Calculated properties

1. Zn3CuO4 [C2/m, no. 12], -0.5% isotropic strain within the (001) plane: PBE largest single-site spin moment (m_max) 0.619 μ_B
2. CoI2 [C2/m]: r²SCAN+rVV10 (remark: doubtful: the cell's symmetry or starting geometry may have kept it from a lower structure) largest single-site spin moment (m_max) 2.451 μ_B
3. VCaS3 [P4mm, no. 99], AFM, alternating (001) planes: LDA largest single-site spin moment (m_max) 1.105 μ_B
4. Cu2Cs2Cl3Br3 [Cm, no. 8], +1.6% strain along [010], no Poisson relaxation: PBEsol largest single-site spin moment (m_max) 0.466 μ_B
5. CoRb3Cs3O4 [P63mc, no. 186]: PBE+U largest single-site spin moment (m_max) 2.620 μ_B
6. Co2CaBa3O6 [Cm, no. 8]: r2SCAN largest single-site spin moment (m_max) 2.500 μ_B
7. Mn3Sn [P63/mmc], spins ferromagnetic: PBEsol largest single-site spin moment (m_max) 1.661 μ_B; vs observed: Mn3Sn (P63/mmc): ordered moment = 3 μB (for Mn, by neutron diffraction)
8. FeCs2P2O7 [Cc, no. 9]: PBE+U largest single-site spin moment (m_max) 3.740 μ_B
9. CaFe2O4-type V2CaO4: r2SCAN largest single-site spin moment (m_max) 1.850 μ_B; vs observed: ordered moment = 1 μB (orthorhombic, for V, 4.2 K)
10. MnO [I-4m2, no. 119], -0.75% isotropic strain within the (001) plane: LDA largest single-site spin moment (m_max) 3.295 μ_B, E(ε) − E(0) 0.564 meV per atom, average in-plane stress (σ_xx + σ_yy)/2 (tensile > 0) -0.994 GPa; vs observed: unstrained MnO (Fm-3m): ordered moment = 5 μB (for Mn, neutron diffraction)
11. Fe2BiLaO6 [R3, no. 146], -3% isotropic strain within the (11-20) plane: PBE largest single-site spin moment (m_max) 3.643 μ_B, average in-plane stress (σ_xx + σ_yy)/2 (tensile > 0) -6.032 GPa
12. NaMnGe3O8 [P-1]: r2SCAN largest single-site spin moment (m_max) 3.650 μ_B
13. NiI2 [C2/m, no. 12]: r²SCAN+rVV10 largest single-site spin moment (m_max) 1.440 μ_B; vs observed: ordered moment = 1.6 μB (for Ni, 4.2 K)
14. rhombohedral FeF3 [R-3c], +3% biaxial strain in the (0001) plane, other dimensions held: r2SCAN largest single-site spin moment (m_max) 4.204 μ_B; vs observed: unstrained FeF3 (rhombohedral, R-3c): ordered moment = 4.45 μB (for Fe, neutron diffraction)
15. MnBaSb2 [I4/mmm, no. 139]: PBEsol largest single-site spin moment (m_max) 4.268 μ_B; vs observed: ordered moment = 3.95 μB (for Mn, at 4 K, by neutron diffraction, on a single crystal)
16. VCsBr3 [P63/mmc, no. 194], -1.5% isotropic strain within the (0001) plane: PBEsol largest single-site spin moment (m_max) 2.481 μ_B, E(ε) − E(0) 1.879 meV per atom, average in-plane stress (σ_xx + σ_yy)/2 (tensile > 0) -0.612 GPa; vs observed: unstrained VCsBr3 (CsNiCl3 type, P63/mmc): ordered moment = 1.8 μB (for V, extrapolated to 0 K, neutron diffraction)
17. LuCrO3 [Pnma]: HSE06 (remark: not the ground state) largest single-site spin moment (m_max) 2.422 μ_B; vs observed: ordered moment = 2.76 μB (for Cr, at 1.5 K, by neutron diffraction, on a powder)
18. SnCoCu2S4 [Fmm2, no. 42], +2% axial strain in the [010] direction: PBEsol largest single-site spin moment (m_max) 1.819 μ_B, E(ε) − E(0) 1.850 meV per atom, uniaxial stress (tension positive) 1.693 GPa
19. NbCr2O6 [Aea2]: r2SCAN largest single-site spin moment (m_max) 2.590 μ_B
20. Ca3VO4F [I4/mcm]: r2SCAN largest single-site spin moment (m_max) 1.720 μ_B
21. MnCaSe2 [I41/amd, no. 141]: BLYP largest single-site spin moment (m_max) 4.271 μ_B
22. FeLi2P2S6 [P312, no. 149], +1.5% biaxial (0001) strain at constant perpendicular cell length: PBE largest single-site spin moment (m_max) 3.412 μ_B
23. PtFe6O8 [C2/m, no. 12]: r2SCAN largest single-site spin moment (m_max) 3.640 μ_B
24. ReCo3Sr4O12 [P4/mmm, no. 123]: r2SCAN largest single-site spin moment (m_max) 2.950 μ_B
25. Fe2LiNaF6 [Amm2, no. 38], AFM, alternating (100) planes: vdW-DF-cx largest single-site spin moment (m_max) 3.640 μ_B, ΔE relative to the FM-initialized calculation -20.34 meV per Fe atom
26. BaCaRu2O6 [Imm2]: HSEsol largest single-site spin moment (m_max) 1.133 μ_B
27. NiMn3Si2O8 [Imma, no. 74]: r2SCAN largest single-site spin moment (m_max) 4.550 μ_B
28. NaMoCs2F6 [Fm-3m, no. 225], +2.4% biaxial (111) strain at constant perpendicular cell length: optB86b-vdW largest single-site spin moment (m_max) 2.602 μ_B
29. Na2CrO3 [Fddd]: r2SCAN largest single-site spin moment (m_max) 2.120 μ_B
30. melilite-type V2CoK2O7: PBE+U largest single-site spin moment (m_max) 2.680 μ_B
31. Mn2BaSb2 [I4/mmm, no. 139]: PBEsol largest single-site spin moment (m_max) 3.511 μ_B; vs observed: ordered moment = 3.83 μB (tetragonal ThCr2Si2-type, single crystal, for Mn, 6 K, single-crystal neutron diffraction)
32. Cr2I2ClBr3, sheet: r2SCAN largest single-site spin moment (m_max) 3.092 μ_B